Computed values

GaInSb₂ (P3m1, no. 156) (+1% equibiaxial strain in (0001)) was studied in WC (remark: without LO-TO splitting), where its maximum zone-center phonon frequency (no LO-TO splitting) equals 208 cm-1. GaSc₂YN₄ (C2/m, no. 12) (-3.6% [001] uniaxial strain) was studied in GGA-PBEsol, where its mean atomic volume equals 11.6 Å^3/atom. HfGeSi₂S₈ (P3m1, no. 156) was studied in MACE-MPA-0 (machine-learned potential), where its formation energy from the elements equals -0.29 eV/atom. Within PBEsol+U, NaY2FeO6 (R-3) is found to have a mh* (harmonic average over directions) of 1.212 m_0 and a maximum site-projected spin moment of 3.056 μB. Within PET-OMat-S (machine-learned potential), Ag3NiAl4 (R3) is found to have a lowest zone-center optical phonon frequency (negative if imaginary) of 75.29 cm-1. Within PET-OMat-S (machine-learned potential), CdMgSe₂ (Pmn2₁, no. 31) is found to have a ΔE relative to the I4̄2d configuration of 0.508 meV atom⁻¹. Within r²SCAN, Fe5Co4Pt (P4/mmm) is found to have a N(E) within ~0.2 eV of EF of 0.463 states/eV per atom, a DOS spin polarization near EF of -44.40 % and a maximum site-projected spin moment of 3.187 μB. SiGe (Pmma, no. 51) (ε = +3.6% along [001], all other strain components zero) was studied in Tersoff (force field), where its lowest zone-center optical phonon frequency (negative if imaginary) equals 182.2 cm-1. Within r2SCAN+D3(BJ), TiSn2SSe5 (P3m1) (-1.5% uniaxial strain along [11-20]) is found to have a unit cell dimension a of 3.711 Å, a cell length c of 18.40 Å, a density ρ of 5.441 g/cm^3, a distance from Se to its farthest first-shell neighbor of 2.687 Å and a mean lateral strain ε_lat of 0.377 %. Sn₂GeSi (P3m1, no. 156) was studied in PET-OMAD-S (machine-learned potential), where its lowest zone-center optical phonon frequency (negative if imaginary) equals 41.92 cm-1. Within HSEsol, InSc₅N₆ (P2/m, no. 10) is found to have a calculated bandgap energy of 1.47 eV. BaSnTi2O6 (Imm2) was studied in GGA-PBE, where its mh* (harmonic average over directions) equals 0.874 m_0. AlB2-type tantalum diboride (P6/mmm, no. 191) (cell parameters taken from MoB₂) was studied in PET-OMat-S (machine-learned potential), where its B0 equals 308 GPa. Experimentally, TaB2 (AlB2-type hexagonal, P6/mmm) has a bulk modulus of 336.3 GPa (powder, equation of state from high-pressure X-ray diffraction). sodium hydroxide (NaOH) (Pbcm, no. 57) (-0.75% equibiaxial strain in (010)) was studied in LDA (remark: doubtful: it relaxed to a cell whose proportions differ from the given one's by over 8%), where its me* equals 0.43 m_0. MoNbSe₃S (P3m1, no. 156) was studied in PET-OMat-S (machine-learned potential) (remark: doubtful: it includes the strain energy of another functional's geometry), where its formation energy from the elements equals -0.76 eV/atom. AlInN₂ (Pmc2₁, no. 26) (+1.6% equibiaxial strain in (001)) was studied in HSE06@PBE, where its calculated direct band gap equals 2.260 eV. Experiment gives Al0.5In0.5N (alloy, wurtzite, P63mc) an optical gap of 2.56 eV (film, sputtered on sapphire, degenerate n-type 10^20-10^21 cm-3, Burstein-Moss shifted). Within GGA-PBE, HfZr (P-6m2) (at 1.5 GPa) (remark: without LO-TO splitting) is found to have a maximum zone-center phonon frequency (no LO-TO splitting) of 132 cm-1. MoW₂O₉ (P3̄m1, no. 164) (+2.4% equibiaxial strain in (112̄0)) was studied in GGA-PBEsol (remark: doubtful), where its me* equals 0.22 m_0. Cs2RbGe3I9 (P-3m1) (on the lattice of Cs2RbSn3I9) was studied in r²SCAN, where its calculated direct band gap equals 1.066 eV. B1 lithium hydride (+0.8% [111] uniaxial strain) was studied in PBEsol+D3(BJ) (remark: without LO-TO splitting), where its maximum zone-center phonon frequency (no LO-TO splitting) equals 694 cm-1. Experimentally, unstrained LiH (Fm-3m) has a highest zone-centre phonon of 592.4 cm⁻¹. Within PBE0@PBE, Ga₂InN₃ (Cm, no. 8) (-1% equibiaxial strain in (100)) is found to have a calculated bandgap energy of 2.26 eV. Zr₂PbBaO₆ (Pmm2, no. 25) was studied in GGA-PBE, where its unit cell dimension a equals 4.205 Å, its length of lattice vector b equals 8.402 Å, its cell length c equals 4.248 Å, its density ρ equals 6.893 g/cm^3, its average nearest-neighbor distance ⟨dNN⟩ equals 2.193 Å and its shortest Ba–X distance (X in the first shell) equals 2.890 Å. A two-dimensional crystal of BiSbSeTe₂ (under an in-plane biaxial strain of +1%) was studied in SCAN, where its ionisation energy equals 5.40 eV. Within SCAN, Sn₄Cu₂AuCo (P2/m, no. 10) (-1% equibiaxial strain in (001)) is found to have a N(E) within ~0.2 eV of EF of 0.440 states/eV per atom.